Compound	Symmetry	System	Theory	Remark	Result	measured
AgCuHgZnBr6	P2221	-	r2SCAN+rVV10	-	density 5.35 g/cm³; energy above competing phases 38 meV/atom; cohesive energy 2.45 eV/atom	-
LiAl2AsS2	I-4m2	(001) surface	r2SCAN meta-GGA	-	surface energy 0.53 J/m²	-
magnesium gallium telluride MgGa2Te4	I-4	wavelength: 430, thickness: 400, diameter: 20, bias: 0.8, gap: HSE06, bands: semilocal	AMSET (on r2SCAN's bands)	-	mobility of electrons in the photodiode 94.6 cm²/(V s); mobility of holes in the photodiode 49.5 cm²/(V s)	-
BaCuScS3	Cmcm	-	derived from AMSET without the carriers' screening of phonons (r2SCAN's bands fitted to HSE06's, with spin-orbit coupling), and from the phonons' Boltzmann equation (r2SCAN)	-	peak figure of merit with electrons at 600 K for the lattice scaled from 300 K 0.13	-
cesium nickel oxide Cs2Ni2O3	C2/m	-	HSE06 hybrid DFT	-	calculated band gap 2.75 eV	-
D019 WIr3	P63/mmc	-	r2SCAN, at 300 K with vibrations	-	volume at 300 K with vibrations by r2SCAN 14.52 Å³ per atom	volume 14.35 Å³/atom (diffraction)
K3Na3Sc2In4O12	C2/m	-	HSE06 hybrid DFT	-	calculated band gap 4.24 eV	-
4H-tin(IV) sulfide	-	-	Boltzmann equation in r2SCAN+rVV10	-	share of the lattice thermal conductivity that is tunnelling between modes at 300 K by the Boltzmann equation in r2SCAN 0.87 %; ratio of the best direction's lattice thermal conductivity to the worst's at 300 K by the Boltzmann equation in r2SCAN 8.61; lattice thermal conductivity in its worst direction at 300 K by the Boltzmann equation in r2SCAN 1.85 W/(m K); mean width of the phonons, as a share of their frequency, at 300 K by the Boltzmann equation in r2SCAN 1.85 %; mean lattice thermal conductivity at 300 K by the Boltzmann equation in r2SCAN 11.22 W/(m K); mean lattice thermal conductivity in r2SCAN with dispersion forces at 300 K in grains of 20 nm 3.5 W/(m K)	SnS2 (P-3m1): thermal conductivity 3.45 W/(m K) (nanostructure, 16 nm, in the basal plane, 295 K, microfabricated thermoelectric measurement platform)
scandium tin sulfide Sc2SnS4	Pnma	-	HSE06 hybrid DFT	-	calculated band gap 1.62 eV	-
cadmium indium tin arsenide CdIn2SnAs4	I-4	-	r2SCAN+rVV10	-	energy of formation -0.26 eV per atom	-
YO (yttrium(II) oxide)	R-3m	-	r2SCAN meta-GGA	-	volume 18.1 Å³ per atom	-
ThFeCo3Sn3Sb9	R3	-	r2SCAN+rVV10	-	energy of formation -0.20 eV per atom	-
GeSi2As3	P63/mcm	-	r2SCAN+rVV10	-	net moment 0.00 μB per atom	-
strontium iron oxide SrFe2O4	P21	temperature: 300	Boltzmann equation in the hybrid HSE06	-	mean width of the phonons, as a share of their frequency, in HSE06 at 300 K 3.5 %; share of the lattice thermal conductivity that is tunnelling between modes in HSE06 at 300 K 28 %	-
lithium europium hafnium fluoride Li2EuHfF8	I-4	-	r2SCAN meta-GGA	-	volume 12.1 Å³ per atom	-
SnReO3	R-3	(0001) surface	r2SCAN+rVV10	-	surface energy 0.16 J/m²	-
magnesium tungsten carbide MgWC2	R-3m	-	r2SCAN meta-GGA	-	net moment 0.00 μB per atom	-
BS (boron monosulfide)	P2/m	-	HSE06 hybrid DFT	-	calculated least direct gap 3.00 eV	-
Y3GeSe2	Immm	-	r2SCAN+rVV10	-	density 5.65 g/cm³; energy above competing phases -7 meV/atom; cohesive energy 5.59 eV/atom; states at Fermi level 0.27 per eV per atom	-
sodium gold sulfide Na3Au5S4	R-3m	(11-20) slab	r2SCAN meta-GGA	perhaps lowered by a distortion	surface energy 0.39 J/m²	-
Nb2OF4	Im-3m	-	r2SCAN meta-GGA	-	volume 12.6 Å³ per atom	-
sodium indium bismuth antimonide NaInBiSb3	Pnma	temperature: 600, bands: hse06, carriers: electrons, doping: 19	r2SCAN's bands fitted to HSE06's (with spin-orbit coupling)	-	band gap of the bands used, in HSE06 with spin-orbit coupling 0.39 eV	-
NO2F	C2/c	-	r2SCAN+rVV10	-	energy of formation -0.53 eV per atom	-
Rb2BrCl5	Pmn21	-	r2SCAN+rVV10	-	volume 29.6 Å³ per atom	-